Computed values

Crystal; Symmetry; Case; Theory; Remark; Result; measured
Sr3N2; P-3m1; -; r²SCAN; -; "theoretical density 3.820 g/cm³; ⟨dNN⟩ 2.554 Å; lattice parameter a 3.889 Å; lattice constant c 9.653 Å; mean first-shell distance at the Sr site 2.652 Å"; -
orthorhombic MgCd3Hf4Bi4; Amm2, #38; -; PET-OMat-S (machine-learned potential); -; volume per atom 25.3 Å³ per atom; -
UCoGa5; P4/mmm; -; TM; -; density of states within about 0.2 eV of the Fermi energy 0.526 states/eV per atom; -
trigonal Ba6NiMn; P-31c, #163; -; PBEsol+SOC; not the ground state; magnetic moment 0.41 μB/atom; -
hexagonal BaZrAs2; P6_3/mmc, #194; (10-10) biaxial strain, ε = +0.5%; HSE; -; density of states within about 0.2 eV of the Fermi energy 0.101 states/eV per atom; -
tetragonal HgInGa4S8; P-42m, #111; -; HSE; -; density of states within about 0.4 eV of the Fermi energy 0.167 states/eV per atom; -
monoclinic C6H4BrNO3; P2_1/c, #14; pressure: 3 GPa; optB88-vdW; doubtful; directional harmonic mean hole mass ⟨1/mh*⟩⁻¹ 1.098 m₀; -
cubic Sc3Sn; Pm-3m, #221; -; HSE; -; volume per atom 23.1 Å³ per atom; -
cubic NbSn; Pm-3m, #221; -; PET-OMat-S (machine-learned potential); -; volume per atom 20.0 Å³ per atom; -
UFe3B2; P6/mmm; +1.5% biaxial strain in the (0001) plane; SCAN+rVV10; -; volume per atom 10.4 Å³ per atom; unstrained UFe3B2 (P6/mmm): volume = 11.04 Å³/atom (diffraction)
C7H4BrNSe; P21; -; HSE06+D3; -; average electron effective mass 2.18 m₀; -
triclinic MnTiF6; P-1, #2; -; HLE16; -; magnetic moment 0.00 μB/atom; -
9R-BaSiO3; -; (0001) biaxial strain, ε = -0.75%; GGA-PBEsol; -; calculated min. direct gap 4.050 eV; -
La; I4/mmm; -; GGA-PBEsol; -; "theoretical density 6.793 g/cm³; ⟨dNN⟩ 3.557 Å; lattice parameter a 4.327 Å; lattice constant c 3.628 Å; ⟨dNN⟩ (La site, 8-fold coordination) 3.557 Å"; La (hexagonal, P63/mmc): density = 6.19 g/cm³ (298 K)
rhombohedral SiZr3SnO10; R3m, #160; -; MACE-MPA-0 (machine-learned potential); -; volume per atom 10.7 Å³ per atom; -
tetragonal Co2NiSn; P4/mmm, #123; -; HSE; -; magnetic moment 0.87 μB/atom; -